Task: estimate the r2SCAN meta-GGA result for Ge2Te3 (C2).
Answer: atomic volume 36 A^3/atom

Task: estimate the r2SCAN meta-GGA result for LaMn4Si2 (P42/mnm).
Answer: atomic volume 17 A^3/atom

Q: What does r2SCAN meta-GGA give for Sc6TeO12 (R-3)?
A: The atomic volume is 11 A^3/atom.

Q: What does r²SCAN+rVV10 give for SnAsSe (C2/m)?
A: The atomic volume is 28 A^3/atom.

Q: What does r²SCAN+U+rVV10 give for inverse trirutile Cr2WO6 (P42/mnm)?
A: The atomic volume is 10 A^3/atom.
Experiment gives it a volume of 10.28 Å³/atom (diffraction).

Q: What does r2SCAN meta-GGA give for LiCaGe2 (Pnma)?
A: The atomic volume is 21 A^3/atom.
As measured, it has a volume of 21.35 Å³/atom (diffraction).

Q: What does r2SCAN meta-GGA give for LiFe6Ge6 (P6/mmm)?
A: The atomic volume is 14 A^3/atom.

Q: What does r2SCAN meta-GGA give for TaMnAl (Imma)?
A: The atomic volume is 15 A^3/atom.